DFT results

MACE-MPA-0 (machine-learned potential) predicts that GeSiC (space group Cm) (remark: doubtful: it relaxed to a cell whose proportions differ from the given one's by over 8%) has a frequency of the lowest Γ-point optical mode (negative values denote imaginary frequencies) of 113.6 cm^-1.

DFT-LDA gives Mg3RhCd2 (space group P4/mmm) (on the lattice of Mg3RhAg2) a N(E) within ~0.2 eV of E$_{F}$ of 0.293 states/eV per atom.

GGA-PBEsol gives In$_{4}$HgSb$_{4}$S (space group R3m) (remark: without LO-TO splitting) a highest-frequency Γ mode without LO–TO splitting of 292 cm^-1.

r2SCAN+D3(BJ)-ATM predicts that Sn$_{6}$SiO$_{8}$ (space group F$\bar{4}$3m) (applied [110]–[001] shear of +1.12%) has a mean electronic dielectric constant ε$_{∞}$ of 4.931.

Experimentally, TaInSr2O6 (P21/c) has a band gap of 3.84 eV (powder, diffuse reflectance). HSE gives TaInSr$_{2}$O$_{6}$ (space group C2/m) a theoretical lowest direct band-gap energy E$_{dir}$ of 5.768 eV.

HISS gives ZnIrBa$_{2}$N (space group P4/mmm) (-1% uniaxial strain parallel to [110]) a N(E) within ~0.2 eV of E$_{F}$ of 0.416 states/eV per atom, a ΔE vs. the undeformed cell of 0.220 meV atom⁻¹ and a longitudinal stress in uniaxial tension (+) or compression (−) of -0.360 GPa.

HISS predicts that Ni$_{5}$Mn (space group Cmmm) has a theoretical VBM–CBM gap of 0.00 eV.

HSE gives CaRh2Sn2 (space group Fmmm) a volume of 21.5 Å³/atom.